ZrGe2Si3N8 [C2] | PBEsol | volume: 11.0 Å³/atom
Os [P63/mmc], -2% uniaxial strain along [11-20] | LDA | volume: 13.5 Å³/atom; vs measured: unstrained Os (P63/mmc): volume 13.99 Å³/atom (diffraction)
CdHgS2 [#8], under uniaxial strain of -0.5% in the [100] direction | PET-MAD-S 1.6 (machine-learned potential) | volume: 25.8 Å³/atom
defect chalcopyrite CdGa2Te4 [#82], (100) biaxial strain, ε = +1% | PET-OMAD-S+D3(BJ) (machine-learned potential) | volume: 29.9 Å³/atom; vs measured: unstrained CdGa2Te4 (I-4): volume 31.32 Å³/atom (diffraction)
Zr3TiN4 [#139] | r2SCAN | volume: 11.5 Å³/atom
NaKNiF4 [#107], (001) biaxial strain, ε = -2.4% | MACE-MPA-0 (machine-learned potential) | volume: 14.4 Å³/atom
Ga6P5As [#156] | GFN1-xTB (tight binding) | volume: 22.8 Å³/atom
ReSnS2Te2 [#44], (100) biaxial strain, ε = +0.5% | PET-OMat-S (machine-learned potential) | volume: 28.9 Å³/atom
InGa3N3Sb [P3m1], -0.5% biaxial strain in the (0001) plane | rev-vdW-DF2 | volume: 15.8 Å³/atom
MoCoNiSi6 [#156], under an applied pressure of 4.5 GPa | PBEsol | volume: 13.3 Å³/atom
ZrTiWC [#187] | LDA | volume: 14.3 Å³/atom
TiSi7C8 [#156] | GFN1-xTB (tight binding) | volume: 11.3 Å³/atom
NaBiO2 [#15] | PBE | volume: 16.1 Å³/atom; vs measured: volume 15.60 Å³/atom (diffraction)
Zr3AlN [#63], (001) biaxial strain, ε = -0.5% | PBE | volume: 17.5 Å³/atom
Sr2Ni7Cd3O14 [#12] | PBE+U | volume: 12.2 Å³/atom
Ti2Pt2GeSi [#115], (001) biaxial strain, ε = +1.5% | PW91 | volume: 17.8 Å³/atom